First-principles data

We ran r2SCAN on BC8 Ge and found that its density of states within about 0.4 eV of the Fermi energy is 0.191 states/eV per atom. We ran PBEsol on the (001) surface of NiSSb (P213, #198) (8.8 Å thick layer) and found that its vacuum work function is 4.59 eV. When 2H-MoTe2 (P63/mmc, #194) is calculated with PBE, the computed max. energy gap near EF is 0.714 eV and the computed energy of the lowest unoccupied state relative to the highest occupied state is 0.714 eV. As measured, it has a band gap of 0.88 eV (2H, 300 K, infrared measurement at ambient conditions). When a freestanding sheet of 1T-Se2Ti (P-3m1, #164) (N = 3 layers) is calculated with PBEsol, the density of states within about 0.2 eV of the Fermi energy is 0.307 states/eV per atom. We ran PBE0@PBE on a (110) film of InSb (about 11 Å thick) and found that its computed bandgap energy is 1.74 eV. We ran LDA on the (010) surface of C3N3NbTa5 (Amm2, #38) (13.6 Å thick layer) and found that its computed bandgap energy is 0.00 eV. When a freestanding sheet of 2H-S2Sn (P-3m1, #164) (N = 3 layers) is calculated with TPSS, the electron affinity χ is 5.16 eV. In the lab, S2Sn (P-3m1) shows an electron affinity of 4.2 eV. When ordered In0.625Al0.125Ga0.25Te (C2, #5) is calculated with PBEsol, the atomic volume is 29.4 Å³ per atom. When a freestanding sheet of Se4SnTa (P2/m, #10) (N = 2 layers) is calculated with LDA, the vacuum work function is 5.59 eV. When the (010) surface of LaO4Sb (Pbcn, #60) (6.5 Å thick layer) is calculated with PBE, the ionization potential is 5.24 eV. We ran MACE-MPA-0 (machine-learned potential) on the (11-20) surface of AgAu (P-6m2, #187) (7.3 Å thick layer) and found that its surface energy is 0.83 J/m^2. When a neutral Pd-on-S antisite defect (site 3 of 3) in PdS6Ta2 (C2/m, #12) (vs. pure elements, 27 atoms/cell) is calculated with r²SCAN+rVV10 (remark: doubtful: it includes the strain energy of another functional's geometry), the defect formation energy is 1.85 eV. We ran LDA on Cl3F5I3Sb (P1, #1) (remark: doubtful) and found that its hole conductivity effective mass (directional harmonic mean) is 5.128 m0. We ran rev-vdW-DF2 on the (100) surface of BiLiSeTe (Pmn21, #31) (6.7 Å thick layer) and found that its ionization potential is 5.06 eV. We ran PET-MAD-S 1.6 (machine-learned potential) on a neutral H interstitial in HfTaN2 (P-6m2) (36-atom cell, from the pure elements) and found that its defect formation energy is 0.58 eV. When the (110) surface of zinc-blende Si0.5Ge0.5 (film thickness: 15.7 Å, termination: H) is calculated with PBEsol, the ionization potential is 4.41 eV. We ran PBEsol on a neutral Si-on-C antisite defect in CGeSi2 (P63mc, #186) (vs. pure elements, 32 atoms/cell) and found that its defect formation energy is -0.26 eV. We ran RPBE on a freestanding sheet of HfS2Se2Sn (remark: doubtful) and found that its vacuum work function is 5.88 eV. When the (11-20) surface of AlAsB2P2 (P3m1, #156) (3.5 Å thick layer) is calculated with PBE, the ionization potential is 5.55 eV. When a neutral I vacancy in La2Al2I (P63/mmc) (40-atom cell) is calculated with r²SCAN+D3(BJ)-ATM, the density of states within about 0.4 eV of the Fermi energy is 0.480 states/eV per atom. We ran HSE03 on the (110) surface of rock-salt SnSe (Fm-3m) (10.5 Å film) and found that its vacuum work function is 4.21 eV. In experiments on SnSe (Pnma), the work function is 3.9 eV. When a neutral Al-on-Ga antisite defect (next to 4 N) in Al2Ga2N3P (Pmm2, #25) (32 atoms per supercell) is calculated with LDA, the density of states within about 0.4 eV of the Fermi energy is 0.048 states/eV per atom. When ordered Ta0.5Nb0.5W6 (Cmmm, #65) is calculated with LDA (VWN), the density of states within about 0.4 eV of the Fermi energy is 0.435 states/eV per atom. When ordered PtGe0.375Si0.625 (Pm, #6) is calculated with PBE, the density of states within about 0.4 eV of the Fermi energy is 0.280 states/eV per atom. We ran PBE on the (10-10) surface of wurtzite CdSe (11.2 Å thick layer) and found that its electron affinity χ is 4.43 eV. When CdSe (hexagonal, P63mc) is measured, the electron affinity is 4.95 eV. When a neutral Cl vacancy in LiCl (Immm) (under -2% of biaxial strain in the (110) plane, 32-atom cell, Li-rich) is calculated with PBEsol+D3(BJ) (remark: doubtful: it includes the strain energy of another functional's geometry), the defect formation energy is 0.97 eV. When a freestanding sheet of HfO3Sn (R-3, #148) (layer count 1) is calculated with LDA, the ionization potential is 5.55 eV. When a neutral Sb-on-Pt antisite defect in MnPtSb (F-43m, #216) (vs. pure elements, 24 atoms/cell) is calculated with MACE-MPA-0 (machine-learned potential), the defect formation energy is 3.74 eV. When the (100) surface of As2CaPd2 (I4/mmm, #139) (4.3 Å thick layer) is calculated with vdW-DF, the vacuum work function is 4.04 eV. When the (010) surface of NaLiAl2O4 (C2/m) (4.3 Å film) is calculated with HSE06@PBE, the computed direct band gap is 4.059 eV. When ordered Sr0.5Ca1.5ZnWO6 (P1, #1) is calculated with vdW-DF-C09, the atomic volume is 11.8 Å³ per atom. When BiGeSbSe4 (R3m, #160) is calculated with rev-vdW-DF2, the a is 4.061 angstrom and the c-axis lattice parameter is 39.18 angstrom.